Simulation summary

When monoclinic CsMgAsO4 (P21/c) is calculated with DFT (r2SCAN), the calculated band gap is 4.63 eV.
When monoclinic NiSnO2(OH)2 (P21/c) is calculated with r2SCAN+rVV10, the calculated band gap is 2.07 eV.
When tetragonal manganese germanium nitride (P-4m2) is calculated with r2SCAN+rVV10, the calculated band gap is 1.21 eV. In experiments on MnGeN2 (Pna21), the band gap is 2.5 eV (powder, diffuse reflectance).
When Th2Ti2Sb2O3 (I4/mmm) is calculated with hybrid DFT (HSE06), the calculated band gap is 0.00 eV.
We ran DFT (r2SCAN) on tetragonal PtIn2Te4 (I4/m) and found that its calculated band gap is 1.30 eV.
We ran hybrid DFT (HSE06) on triclinic LiHC2O4·H2O (P1) and found that its calculated band gap is 5.12 eV.
When orthorhombic CaAlNb2O6 (Imm2) is calculated with DFT (r2SCAN), the calculated band gap is 0.92 eV.
When tetragonal strontium hydride chloride (P4/nmm) is calculated with r2SCAN+rVV10, the calculated band gap is 4.34 eV.
When hexagonal Zr5RuSb3 (P63/mcm) is calculated with DFT (r2SCAN), the calculated band gap is 0.00 eV.
We ran hybrid DFT (HSE06) on trigonal sodium hexachlorotantalate (P-31c) and found that its calculated band gap is 4.01 eV.
When CsNaH2Se2 (I4/m) is calculated with hybrid DFT (HSE06), the calculated band gap is 3.85 eV.
We ran DFT (PBE) on hexagonal NaBaAs (P63/mmc) and found that its calculated band gap is 0.60 eV.